{"compound": "Al5ScN6", "space_group": "C2/m", "system": "+1% axial strain in the [010] direction", "method": "GGA-PBEsol", "orientationally averaged effective hole mass (harmonic average) [m_0]": 0.576, "strain energy E_s [meV per atom]": 1.245, "uniaxial stress (+ tensile, − compressive) [GPa]": 4.628}
{"compound": "Mg3S2Se", "space_group": "P3m1", "system": "at 3 GPa", "method": "PET-OMat-S (machine-learned potential)", "elastic stiffness c44 [GPa]": 13.62, "Poisson's ratio (Voigt–Reuss–Hill average)": 0.382, "v_L (polycrystal) [km/s]": 5.711, "transverse sound velocity v_t of the polycrystalline aggregate [km/s]": 2.497, "θ_D from elastic constants [K]": 294.9}
{"compound": "CdBaPF", "space_group": "P4/nmm", "system": "+1.5% (001) biaxial strain", "method": "MACE-MPA-0 (machine-learned potential)", "strain energy E_s [meV per atom]": 2.592, "mean biaxial stress (tension positive) [GPa]": 1.159}
{"compound": "Cu4WTi", "space_group": "F-43m", "method": "PET-OMat-S (machine-learned potential)", "bulk modulus B_0 [GPa]": 161}
{"compound": "GeZnO2", "space_group": "P4mm", "system": "at 6 GPa", "method": "revTPSS", "calculated smallest direct gap [eV]": 1.498}
{"compound": "ZrPtSi", "space_group": "F-43m", "method": "GGA-PBEsol", "formation enthalpy [eV atom⁻¹]": -1.06}
{"compound": "TiCr2Ta2C5", "space_group": "I4/mmm", "method": "SevenNet-l3i5 (machine-learned potential)", "formation enthalpy [eV atom⁻¹]": -0.31}
{"compound": "Ga4PN2Sb", "space_group": "I-42m", "method": "r2SCAN meta-GGA", "volume [Å³/atom]": 17.2}
{"compound": "Fe2Y", "space_group": "P63/mmc", "system": "ferromagnetic configuration", "method": "GGA-PBEsol", "formation enthalpy [eV atom⁻¹]": -0.07}
{"compound": "Mg4ZnSe5", "space_group": "C2/m", "method": "GGA-PBEsol", "volume [Å³/atom]": 20.4}
{"compound": "Sn2Si2SO7", "space_group": "Cm", "method": "SCAN", "remark": "doubtful", "orientationally averaged effective hole mass (harmonic average) [m_0]": 1.115}
{"compound": "TiTaGeSi3", "space_group": "C222", "method": "PET-OMat-S (machine-learned potential)", "bulk modulus B_0 [GPa]": 154}
{"compound": "indium (In)", "space_group": "R-3m", "method": "PET-OMAD-S (machine-learned potential)", "remark": "doubtful: it relaxed to a cell whose proportions differ from the given one's by over 8%", "bulk modulus B_0 [GPa]": 41, "observed": "In (I4/mmm): bulk modulus 41.1 GPa (300 K)"}
{"compound": "Ni2CoSi6", "space_group": "P-3m1", "system": "-1.5% (0001) biaxial strain", "method": "PET-OMat-S (machine-learned potential)", "volume [Å³/atom]": 12.9}
{"compound": "trigonal Te", "space_group": "P3121", "method": "optB88-vdW", "remark": "without LO-TO splitting", "highest optical phonon frequency at Γ [cm^-1]": 127, "observed": "highest zone-centre phonon 142 cm⁻¹ (Raman)"}
{"compound": "WTaTe3S", "system": "two-dimensional crystal", "method": "WC", "vacuum work function [eV]": 5.00}
{"compound": "ordered Cd0.5Zn0.5S", "space_group": "Cm", "system": "+1% axial strain in the [001] direction", "method": "HSE06@PBE", "calculated electronic band gap [eV]": 2.50}
{"compound": "ordered AlAs0.5Sb0.5", "space_group": "P-4m2", "method": "r2SCAN meta-GGA", "electron effective mass [m_0]": 0.19}
{"compound": "Cd6Se5Te", "space_group": "R3", "system": "+2% uniaxial strain along [0001]", "method": "MACE-MPA-0 (machine-learned potential)", "strain energy E_s [meV per atom]": 2.047, "uniaxial stress (+ tensile, − compressive) [GPa]": 1.061}
{"compound": "Zn2GeHfO6", "space_group": "R3", "system": "+1.6% biaxial strain in the (0001) plane, other dimensions held", "method": "HSE06 hybrid DFT", "calculated electronic band gap [eV]": 4.35}
{"compound": "ZnSnSe2", "space_group": "R3m", "method": "DFT-LDA", "orientationally averaged effective hole mass (harmonic average) [m_0]": 0.390}
{"compound": "cubic K3Sb", "space_group": "Fm-3m", "system": "at 1 GPa", "method": "HSE06@PBE", "calculated electronic band gap [eV]": 2.06, "observed": "K3Sb (cubic, Fm-3m): band gap 1.4 eV (p-type)"}
{"compound": "InCr3N", "space_group": "Pm-3m", "method": "MACE-MPA-0 (machine-learned potential)", "volume [Å³/atom]": 12.1}
{"compound": "Nb5TaN6", "space_group": "P-62m", "system": "-1.6% (0001) biaxial strain", "method": "revPBE", "volume [Å³/atom]": 10.6}
{"compound": "AlLaPbO4", "space_group": "I4mm", "method": "r2SCAN meta-GGA", "electron effective mass [m_0]": 0.55}
{"compound": "TiHfSr2O6", "space_group": "Amm2", "method": "SevenNet-0 (machine-learned potential)", "bulk modulus B_0 [GPa]": 131}
{"compound": "Sn3GeTe3Se", "space_group": "R3m", "system": "-2% (0001) biaxial strain", "method": "r2SCAN meta-GGA", "strain energy E_s [meV per atom]": 3.461, "mean biaxial stress (tension positive) [GPa]": -0.850}
{"compound": "Ta2Sc5LuO14", "space_group": "C2", "method": "GGA-PBEsol", "remark": "doubtful", "electron effective mass [m_0]": 1.89}
{"compound": "NbW2", "space_group": "P-3m1", "method": "GGA-PBEsol", "volume [Å³/atom]": 16.2}
{"compound": "W3NbS8", "system": "two-dimensional crystal, -2.4% uniaxial strain along the shortest lattice vector", "method": "GGA-PBEsol", "vacuum work function [eV]": 5.76}
{"compound": "Mg3ZnO4", "space_group": "Pm-3m", "system": "+1% uniaxial strain along [110]", "method": "rigid-ion Morse (force field)", "volume [Å³/atom]": 9.5}
{"compound": "marcasite-type RuP2", "space_group": "Pnnm", "system": "+1% uniaxial strain along [100]", "method": "r2SCAN meta-GGA", "cell parameter a [angstrom]": 5.162, "lattice constant b [angstrom]": 5.887, "lattice constant c [angstrom]": 2.886, "D_calc [g/cm^3]": 6.172, "mean nearest-neighbour distance [angstrom]": 2.280, "shortest Ru–neighbor distance in the first coordination shell [angstrom]": 2.358, "observed": "RuP2 (Pnnm): a = 5.117, b = 5.891, c = 2.871 Å (diffraction, on the paper's own axes); unstrained RuP2 (Pnnm): density 6.261 g/cm³ (x-ray)"}